formula & space group & system & method & remark & average volume per atom [Å3/atom] & measured \\
\hline
Ga4NAs2Sb & #160 & - & MACE-MPA-0 (machine-learned potential) & - & 22 & - \\
anti-CdI2-type Ti2O & P-3m1 & - & TM & - & 12 & - \\
Mo14NbCu & #65 & at 8 GPa & r²SCAN & - & 15 & - \\
PdPtB & Cm & - & r²SCAN & - & 13 & - \\
Hf3IrCu2Al3 & P-62m & at 12 GPa & MACE-MPA-0 (machine-learned potential) & - & 15 & - \\
PbAlBa2S6 & #123 & - & PBEsol & - & 25 & - \\
potassium tetratitanate (K2Ti4O9) & #12 & - & r²SCAN & - & 13 & - \\
CuTcF6 & #148 & +0.75% (0001) biaxial strain & PBEsol & - & 12 & - \\
Al5Co4Mn & #123 & - & PET-OMat-S (machine-learned potential) & - & 12 & - \\
Hf2AuAl & I4/mmm & - & PBEsol & - & 18 & - \\
carbon dioxide (CO2) & #167 & at 0.5 GPa & rVV10 & - & 13 & CO2 (Pa-3) at ambient pressure: volume 14.82 Å³/atom (150 K, diffraction) \\
double perovskite barium magnesium tungstate & #225 & - & PBEsol & - & 13 & volume 13.35 Å³/atom (diffraction) \\
MnCuNaSe2 & #8 & -1.6% (001) biaxial strain & MACE-MPA-0 (machine-learned potential) & - & 21 & - \\
wurtzite zinc polonide & - & - & PET-MAD-S 1.6 (machine-learned potential) & - & 32 & ZnPo (F-43m): volume 31.39 Å³/atom (diffraction) \\
SbTe3 & #63 & - & LDA & - & 30 & - \\
AuNb6Zr & #38 & - & r²SCAN & - & 18 & - \\
CoFe6 & #166 & - & r²SCAN & - & 12 & - \\
Hg8S6TeSe & #6 & - & SevenNet-0 (machine-learned potential) & - & 29 & - \\
Ga2In4Te3Se3 & #156 & at 8 GPa & r²SCAN+D3(BJ) & - & 26 & - \\
Mn3Pt & Pm-3n & - & PBEsol & not the ground state & 12 & Mn3Pt (Pm-3m): volume 14.08 Å³/atom (diffraction) \\
C2Cl4N3P & #63 & at 1 GPa & SevenNet-l3i5+D3(BJ) (machine-learned potential) & - & 18 & - \\
Cu2B2S2TeSe & #5 & - & PBEsol & - & 16 & - \\
SnSe2 & C2/c & - & PBEsol & - & 31 & SnSe2 (P-3m1): volume 25.74 Å³/atom (diffraction) \\
Ru3FeSc2C2P2 & #8 & -1.6% (100) biaxial strain & r²SCAN & - & 13 & - \\
LaCuF6 & R-3m & - & HSE06 & - & 12 & - \\
Zn2MgCaSe4 & #44 & - & MACE-MPA-0 (machine-learned potential) & - & 29 & - \\
ordered MgS0.5Te0.5 & #43 & - & SevenNet-l3i5 (machine-learned potential) & - & 28 & - \\
NaNbO3 & P4mm & - & r²SCAN & - & 12 & NaNbO3 (Pbcm): volume 11.89 Å³/atom (diffraction) \\
Pt4Pd2Co & #160 & - & EAM (force field) & - & 14 & - \\
aluminate sodalite Al6Sr4O12S & - & - & SCAN+rVV10 & - & 17 & - \\
SrNa4CS & #187 & - & PBEsol & - & 23 & - \\
Co3Hf2Si4 & #164 & - & PBEsol & - & 15 & - \\